β-SeCl4: theory against experiment

Volume. Calculations give 30.8 Å³/atom with HSEsol, 27.79 Å³/atom with SCAN, 28.78 Å³/atom with DFT (r2SCAN), 33.57 Å³/atom with MACE-MPA-0 (a learned potential that was trained on PBE), at its own relaxed structure and not DFT's, 26.58 Å³/atom with optB88-vdW, 24.07 Å³/atom with DFT (LDA), 28.13 Å³/atom with r2SCAN-L, 28.83 Å³/atom with vdW-DF2, 27.09 Å³/atom with LAK, 30.71 Å³/atom with MS2, 30.07 Å³/atom with DFT (PBEsol), 26.62 Å³/atom with rev-vdW-DF2, 30.43 Å³/atom with BEEF-vdW and 27.39 Å³/atom with PBE+D3. Experiment gives 27.18 Å³/atom (diffraction).

Formation energy. Calculations give -0.577 eV/atom with DFT (LDA), -0.498 eV/atom with r2SCAN+D4, -0.51 eV/atom with vdW-DF2, -0.442 eV/atom with PET-OMATPES (a learned potential that was trained on r2SCAN), at its own relaxed structure and not DFT's, -0.431 eV/atom with r2SCAN-L, -0.468 eV/atom with BEEF-vdW, -0.537 eV/atom with rVV10, -0.488 eV/atom with SCAN, -0.372 eV/atom with r2SCAN0, -0.443 eV/atom with DFT (PBEsol), -0.512 eV/atom with rev-vdW-DF2, -0.551 eV/atom with optB86b-vdW, -0.445 eV/atom with DFT (r2SCAN) and -0.44 eV/atom with HSE06+D3. Experiment gives -183.3 kJ/mol, or -0.38 eV/atom (formation enthalpy, 298 K) and -189 kJ/mol, or -0.392 eV/atom (formation enthalpy, 298 K).